According to PW91, TaNbC₂ (space group R3̄m) has a density of states within about 0.4 eV of the Fermi level of 0.336 states/eV per atom.
According to PBE+D3(BJ), aluminum arsenide (at a pressure of 3 GPa) has a mean electron effective mass of 0.31 m_e. Experiment gives AlAs (F-43m) at ambient pressure an electron mass of 0.71 m_e (low temperature).
According to PBE, Cd₂MnZnTe₄ (space group Cm) (under uniaxial strain of +3% in the [100] direction) has a volume of 34 Å³/atom.
According to WC, Hf₂Ti₃O₁₀ (space group R3̄m) (at the lattice parameters of Hf₂Zr₃O₁₀) has a calculated band gap of 1.3 eV.
According to PBE, YLaSb2Te2 (space group P4mm) (remark: doubtful) has a density of states within about 0.2 eV of the Fermi level of 0.149 states/eV per atom.
According to SevenNet-l3i5 (machine-learned potential), CoAg (space group P6̄m2) has a formation energy of 0.5 eV/atom.
According to PBE, Cu₃SSe₂ (space group Cmcm) has a lowest optical phonon at the zone centre (negative if imaginary) of 24.70 cm⁻¹.
At the r²SCAN+rVV10 level, Ga₂Al₂N₃As (space group P3m1) (under uniaxial strain of +1% in the [112̄0] direction) shows a calculated band gap of 0.0 eV.
According to PBE, TiGa2AlP4 (space group Pm) (on the lattice of InGa2AlP4) has a mean distance to the nearest neighbour of 2.425 Å and a mean distance from the Ti site to its 4 nearest neighbours of 2.444 Å.
At the PBE level, L12 LaPb₃ (space group Pm3̄m) shows a volume of 31 Å³/atom. Experimentally, LaPb3 (Pm-3m) has a volume of 30.16 Å³/atom (diffraction).
At the r²SCAN+rVV10 level, Ge4SSe3 (space group Pm) (-1% uniaxial strain along [100]) shows a calculated smallest direct gap of 1.097 eV.
At the PET-OMAD-S (machine-learned potential) level, Te₄Se₅ (space group P1) (P1 chemical order, 67% hetero-pairs) shows a formation energy of 0.0 eV/atom.